DFT results

DFT-HSE06 run on W3TiK2O12 (space group R-3m) finished: calculated Eg^dir = 3.96 eV, bandgap calculated with spin–orbit coupling (SOC) = 3.73 eV, calculated direct band gap with SOC = 3.82 eV
DFT-HSE06 run on C11H16N4O5 (space group P2_1) finished: calculated Eg^dir = 5.40 eV, bandgap calculated with spin–orbit coupling (SOC) = 5.20 eV
GW (G0W0 from r²SCAN) run on Ti2CaO5 (space group Pmmn) finished: calculated Eg^dir = 5.56 eV, VBM quasiparticle weight Z = 0.75, spectral weight of the quasiparticle peak at the CBM = 0.76
DFT-HSE06 run on PdCuSrF6 (space group P312) finished: calculated Eg^dir = 4.14 eV
DFT-HSE06 run on AlAg5F8 (space group I-4) finished: calculated Eg^dir = 2.36 eV, bandgap calculated with spin–orbit coupling (SOC) = 2.21 eV
DFT-HSE06 run on BiLa2As3 (space group Imm2) finished: calculated Eg^dir = 0.36 eV, bandgap calculated with spin–orbit coupling (SOC) = 0.00 eV
DFT-HSE06 run on ScPbKCl6 (space group P-31c) finished: calculated Eg^dir = 5.06 eV, bandgap calculated with spin–orbit coupling (SOC) = 4.64 eV, calculated direct band gap with SOC = 4.65 eV
DFT-HSE06 run on IrRb3F6 (space group C2/m) finished: calculated Eg^dir = 4.71 eV, bandgap calculated with spin–orbit coupling (SOC) = 4.19 eV, calculated direct band gap with SOC = 4.25 eV
DFT-HSE06 run on SnIn2ZnCl6 (space group P1) finished: calculated Eg^dir = 3.18 eV, bandgap calculated with spin–orbit coupling (SOC) = 2.98 eV, calculated direct band gap with SOC = 3.08 eV
DFT-HSE06 run on CCl3F (space group Pbca) finished: calculated Eg^dir = 6.33 eV, bandgap calculated with spin–orbit coupling (SOC) = 6.33 eV
DFT-HSE06 run on MnCuCsSe2 (space group Cmme) finished: calculated Eg^dir = 2.85 eV
DFT-HSE06 run on Ca5SrO6 (space group C2/m) finished: calculated Eg^dir = 5.48 eV, bandgap calculated with spin–orbit coupling (SOC) = 5.18 eV
DFT-HSE06 run on trirutile Ta2CuO6 finished: calculated Eg^dir = 2.36 eV
DFT-HSE06 run on C13H12N2O3 (space group P-1) finished: calculated Eg^dir = 4.12 eV, bandgap calculated with spin–orbit coupling (SOC) = 4.02 eV
DFT-HSE06 run on AgTlCsCl3 (space group P2_1/m) finished: calculated Eg^dir = 4.12 eV, bandgap calculated with spin–orbit coupling (SOC) = 4.05 eV, calculated direct band gap with SOC = 4.07 eV
DFT-HSE06 run on Rb7GdFe6O34P8 (space group P-1) finished: calculated Eg^dir = 3.71 eV
DFT-HSE06 run on Cr2Cs3Cl7 (space group I4/mmm) finished: calculated Eg^dir = 1.20 eV
DFT-HSE06 run on Sc2Cu2Ba3O5S2 (space group I4/mmm) finished: calculated Eg^dir = 2.97 eV, bandgap calculated with spin–orbit coupling (SOC) = 2.95 eV; vs experiment: band gap 3.27 eV (powder, diffuse reflectance), band gap 3.24 eV (powder, diffuse reflectance)
DFT-HSE06 run on DyPr2Tl3Te6 (space group C2/m) (remark: 4f levels left out) finished: calculated Eg^dir = 1.73 eV, bandgap calculated with spin–orbit coupling (SOC) = 0.83 eV, calculated direct band gap with SOC = 1.53 eV
DFT-HSE06 run on NaAsBr4 (space group C2/c) finished: calculated Eg^dir = 3.55 eV, bandgap calculated with spin–orbit coupling (SOC) = 3.44 eV
DFT-HSE06 run on Pu4KS8 (space group C2/m) finished: calculated Eg^dir = 0.23 eV
DFT-HSE06 run on MoWTe2Se2 (space group P3m1) finished: calculated Eg^dir = 0.65 eV, bandgap calculated with spin–orbit coupling (SOC) = 0.33 eV, calculated direct band gap with SOC = 0.33 eV
DFT-HSE06 run on US2O9 (space group P-1) finished: calculated Eg^dir = 4.68 eV, bandgap calculated with spin–orbit coupling (SOC) = 4.33 eV, calculated direct band gap with SOC = 4.33 eV
DFT-HSE06 run on Bi2N2Se3 (space group P-1) finished: calculated Eg^dir = 1.54 eV, bandgap calculated with spin–orbit coupling (SOC) = 0.33 eV, calculated direct band gap with SOC = 0.56 eV